Computed values

Q: What does r²SCAN give for Pb3Sr (R-3m, No. 166)?
A: The volume per atom is 31.9 Å^3/atom.
Experiment gives Pb3Sr (P4/mmm) a volume of 30.84 Å³/atom (diffraction).

Task: estimate the HSE06 result for Sc4PtAu2Ga (R-3m).
Answer: volume per atom 19.0 Å^3/atom

Task: estimate the r²SCAN result for NbKRb2O4 (I-42m, No. 121).
Answer: volume per atom 23.5 Å^3/atom

Q: What does PBEsol give for BiLa6SbO6 (Cm, No. 8)?
A: The volume per atom is 21.7 Å^3/atom.